Simulation summary

1. RuNi₃Ge₂Si₂ (Pm): MACE-MPA-0 (machine-learned potential) average volume per atom 13.3 Å^3/atom
2. zinc-blende ZnS (F-43m): PET-OMat-S (machine-learned potential) average volume per atom 20.2 Å^3/atom [expt.: volume = 19.09 Å³/atom (diffraction)]
3. PbSn3O4, sheet: HSE06@PBE calculated energy gap 3.36 eV
4. niobium dioxide (I4₁/amd), biaxially strained by -1% in the (001) plane: PBE+D3(BJ)-ATM DOS within ~0.2 eV of EF 0.233 states/eV per atom, strain energy Es 5.236 meV atom⁻¹, mean biaxial stress (tension positive) -7.465 GPa
5. Pb2Cd3ZnSe6 (P4/mmm): TPSS calculated energy gap 0.00 eV
6. SrAg₄PSb (R3m), biaxially strained by -3% in the (0001) plane: PET-OMat-S (machine-learned potential) strain energy Es 17.77 meV atom⁻¹, mean biaxial stress (tension positive) -4.441 GPa
7. Hg₄S₃Te (I-42m): PBEsol cell parameter a 6.048 angstrom, unit-cell edge length c 24.12 angstrom, volumetric mass density 7.724 g/cm^3, mean nearest-neighbor separation 2.584 angstrom, minimum first-shell distance around Te 2.757 angstrom, longest Te bond length in the first coordination shell 2.790 angstrom
8. AlGaN2 (P3m1), -3% biaxial strain in the (11-20) plane: BLYP calculated minimum direct band gap 2.826 eV
9. VBiO₂F₂ (C2/c): PBE+U calculated band gap on the k-point mesh, which may exceed the true gap (0 if below 0.1 eV) 2.07 eV
10. NbHf2C2N (P3m1): MACE-MPA-0 (machine-learned potential) ΔHf -1.14 eV/atom
11. orthorhombic lead hafnate (Pbam), +0.5% [010] uniaxial strain: PBE cell parameter a 5.888 angstrom, unit-cell parameter b 11.84 angstrom, unit-cell edge length c 8.228 angstrom, volumetric mass density 10.05 g/cm^3, mean nearest-neighbor separation 2.166 angstrom, minimum first-shell distance around Hf 2.049 angstrom [expt.: PbHfO3 (Pbam): a = 5.84, b = 11.706, c = 8.175 Å (powder neutron diffraction, on the paper's own axes)]
12. L12 ZrIr₃ (Pm-3m): revPBE K0 261 GPa